| compound | space group | case | theory | remark | result | experimental value |
|---|---|---|---|---|---|---|
| GeSiTe₃ | P1 | - | hybrid DFT (HSE06) | - | computed bandgap energy 1.6 eV | - |
| Ba9Ca17VO27 | P3m1 | - | r2SCAN0 | - | mean atomic volume 16 Å3/atom | - |
| inverse spinel dizinc stannate | P4₁22 | - | hybrid DFT (HSE06) | - | computed bandgap energy 3.2 eV | - |
| Ca₅Al₂Si₃O₁₄ | P1 | - | DFT (r2SCAN) | - | volumetric mass density 2.89 g/cc; energy above the lowest-energy combination of other phases 66 meV per atom; cohesive energy 6.23 eV per atom | - |
| Ti₅Si₄ | P4₁2₁2 | (1 0 0) surface | DFT-PBEsol | - | γ_surf 2.3 J/m² | - |
| Pd₆Te | R3̄m | - | r2SCAN+rVV10 | - | volumetric mass density 11.60 g/cc; energy above the lowest-energy combination of other phases 40 meV per atom; cohesive energy 4.32 eV per atom; density of states at the Fermi level 0.66 per eV per atom | - |
| BiNiSe | P213 | - | r2SCAN+rVV10 | - | net spin moment 0.0 Bohr magnetons per atom | - |
| rock-salt CaO | Fm-3m | (100) surface, against: CdTe | HSE06, as a correction to r2SCAN+rVV10 | - | HSE06 ionisation potential (IP) 4.98 eV; electron affinity χ calculated with HSE06 -0.33 eV | CaO (Fm-3m): electron affinity 0.8 eV (approximate) |
| Sc₂HfN | Immm | (0 1 0) surface | r2SCAN+rVV10 | - | γ_surf 1.7 J/m² | - |
| Au₃(BN₄O₁₂)(NO₂)₄(NO₃)₁₂ | P1̄ | - | HSE06+D3 | - | net spin moment 0.0 Bohr magnetons per atom | - |
| ordered K₂Sn₀.₁₂₅Si₀.₈₇₅SeS₂ | Cm | - | hybrid DFT (HSE06) | - | computed band gap with SOC 3.29 eV | - |
| Hg₂BeTe₃ | Cmc2₁ | (1 0 0) surface | DFT (r2SCAN) | on (100), next to Hg and Te | E_a(H₂(g) dissociative adsorption, r2SCAN) 1.472 eV; r²SCAN co-adsorption energy of adjacent H₂ fragments 1.13 eV; r2SCAN transition-state energy for H₂ dissociation 1.47 eV | - |
| LaCu₂Sn₂ | P4/nmm | (1 1 2) surface | DFT (r2SCAN) | - | work function φ 4.0 eV | - |
| Pt2Se3 | R-3m | - | DFT (r2SCAN) | - | net spin moment 0.0 Bohr magnetons per atom | - |
| MgIrSi | Pnma | - | DFT (r2SCAN) | - | mean atomic volume 15 Å3/atom | - |
| Y₃Pd₇As₄ | C2/m | - | DFT (r2SCAN) | - | computed bandgap energy 0.0 eV | - |
| lithium hexafluoroniobate (LiNbF₆) | R3̄ | - | DFT (r2SCAN) | - | optical dielectric constant calculated with r2SCAN 2.30 | - |
| Mg₂HgSe₃ | Cc | - | hybrid DFT (HSE06) | - | computed direct gap E_g^dir 2.16 eV; computed band gap with SOC 2.05 eV | - |
| RbAuSn₃ | I4mm | (1 0 2) surface | DFT (r2SCAN) | - | γ_surf 0.4 J/m² | - |
| FeTiTe | F4̄3m | - | DFT (r2SCAN) | - | net spin moment 0.0 Bohr magnetons per atom | - |
| PdAl₈Si₇O₂₈ | P1 | - | DFT (r2SCAN) | - | mean atomic volume 11 Å3/atom | - |
| ordered Ge₀.₅Si₀.₅S₂ | P2₁/c | - | r2SCAN, averaged at 300 K, over all directions | - | avg. m_h* 2.76 m0 | - |
| Mg4Ti5SnO16 | Cm | - | r2SCANh | - | computed bandgap energy 4.1 eV | - |
| K3Bi2 | C2/c | - | r2SCAN+rVV10 | - | mean atomic volume 40 Å3/atom | - |
| HfNbSn | I4/mmm | - | DFT (r2SCAN) | - | net spin moment 0.0 Bohr magnetons per atom | - |
| InSbS₃ | Pnma | (0 0 1) surface | r2SCAN+rVV10 | - | ionisation energy 6.2 eV | - |
| BaGd2O4 | Pnma | ion: H, by: interstitial, directions: 1 | a search for hops corrected in HSE06 (with a learned potential, which alone relaxed some or all structures) | - | lowest barrier to long-range interstitial H migration with the HSE06 hybrid functional 0.419 eV | - |
| LaZn₅ | P6/mmm | - | DFT (r2SCAN) | - | mean atomic volume 18 Å3/atom | volume 18.36 Å³/atom (296 K, diffraction) |
| V₇Ge | Pm3̄ | - | DFT-PBEsol | - | enthalpy of formation -0.2 eV per atom | - |
| LiAlSi₂O₆ | C2/c | - | DFT (r2SCAN) | - | net spin moment 0.0 Bohr magnetons per atom | - |
| Cs₂GeSe₃ | C2/m | (1 1 1̄) surface | HSE06, as a correction to r2SCAN+rVV10 | about 0.9 eV more on a face of like energy | HSE06 ionization potential of the most stable surface 4.82 eV; electron affinity χ calculated with HSE06 2.13 eV | - |
| BiSbTe₂ | P3m1 | - | r2SCAN+rVV10 | - | volumetric mass density 7.08 g/cc; energy above the lowest-energy combination of other phases 51 meV per atom; cohesive energy 2.73 eV per atom; density of states at the Fermi level 0.01 per eV per atom | - |